First-principles data

When YTi₄N₅ in C2/m, monoclinic is calculated with r²SCAN, the E_form is -1.90 eV atom⁻¹. We ran r2SCAN+rVV10 on CuSe in P63mc (no spin) and found that its E_form is -0.16 eV atom⁻¹. Experiment gives CuSe (P63/mmc) a formation enthalpy of -41 kJ/mol (298 K, thermochemical tables). We ran r2SCAN+rVV10 on Ca₃LaAs₃ in R3c, rhombohedral and found that its E_form is -1.52 eV atom⁻¹. When WO(BO₃) in Cmm2, orthorhombic is calculated with r2SCAN+U, the E_form is -2.25 eV atom⁻¹. We ran r²SCAN on V₂ZnSi₃ in C2, monoclinic and found that its E_form is -0.36 eV atom⁻¹. When AlTiNS₂ in P3m1, trigonal is calculated with r2SCAN+rVV10, the E_form is -1.50 eV atom⁻¹. When Mn₂ZrS₄ in P4₁22, tetragonal is calculated with r2SCAN+rVV10, the E_form is -1.39 eV atom⁻¹. We ran r2SCAN+rVV10 on TiSnAs₂ in P3̄m1, trigonal (no spin) and found that its E_form is -0.46 eV atom⁻¹. When LaBeAs₂ in P4/nmm, tetragonal is calculated with r²SCAN, the E_form is -0.88 eV atom⁻¹. When CaMgGe₂ in I4/mmm, tetragonal is calculated with r²SCAN, the E_form is -0.28 eV atom⁻¹. We ran r²SCAN on Cs₂NiAs₂ in Pmma, orthorhombic and found that its E_form is -0.51 eV atom⁻¹. When Sc₇Zr₂S₁₁ in P1̄, triclinic is calculated with r2SCAN+rVV10, the E_form is -2.14 eV atom⁻¹. When Bi2GeSe5 in P21/c is calculated with r²SCAN, the E_form is -0.39 eV atom⁻¹. When GaB in Fmmm, orthorhombic is calculated with r²SCAN, the E_form is 0.34 eV atom⁻¹. When Fe₂Ni₂Ir in P2₁/m, monoclinic is calculated with r²SCAN, the E_form is -0.09 eV atom⁻¹. We ran r2SCAN+U on SrTi₃O₄ in Ccc2, orthorhombic and found that its E_form is -2.59 eV atom⁻¹.